Simulation summary

Task: estimate the PET-OMat-S+D3(BJ) (machine-learned potential) result for CdZn2S3 in Imm2 (+1% biaxial strain in the (100) plane).
Answer: E_strain 1.594 meV per atom and average in-plane normal stress (+ tensile, − compressive) 1.218 GPa

Q: What does HSE06@PBE give for Sr2HfSnO6 in P4/mmm (at 2 GPa)?
A: The calculated lowest direct band-gap energy E_dir is 5.005 eV.

Q: What does GGA-PBEsol give for TaNb2VO10 in Amm2 (+2% biaxial strain in the (100) plane)?
A: The cell length a is 7.001 Å, the unit-cell edge length b is 7.168 Å, the cell parameter along the c axis is 9.441 Å, the ρ is 4.050 g/cm3, the avg. NN distance rNN is 1.818 Å and the shortest O–neighbor distance in the first coordination shell is 1.717 Å.

Q: What does r²SCAN give for SrAl2TiO6 in P4/mmm?
A: The cell length a is 3.663 Å, the cell parameter along the c axis is 7.306 Å, the ρ is 4.834 g/cm3 and the avg. NN distance rNN is 1.959 Å.

Q: What does GGA-PBEsol give for CoFe in P4/nmm?
A: The volume per atom is 10.8 Å^3/atom.
Experimentally, CoFe (Pm-3m) has a volume of 11.66 Å³/atom (diffraction).

Q: What does LDA give for TaCuS2 in P6_3mc?
A: The DOS near EF (about ±0.2 eV) is 0.047 states/eV per atom.

Q: What does PBE+D3(BJ) give for GaAlN2 in Pm (remark: doubtful: it includes the strain energy of another functional's geometry)?
A: The formation enthalpy is -0.94 eV/atom.

Task: estimate the GGA-PBE result for wurtzite AlAs in P63mc (on the lattice of GaAs).
Answer: GH 38.56 GPa, aggregate Young's modulus Y (VRH) 96.59 GPa, elastic stiffness constant C11 122.0 GPa, elastic stiffness constant C12 42.94 GPa and elastic stiffness constant C13 29.43 GPa
In experiments on unstrained AlAs (F-43m), the shear modulus is 44 GPa and the Young's modulus is 116 GPa.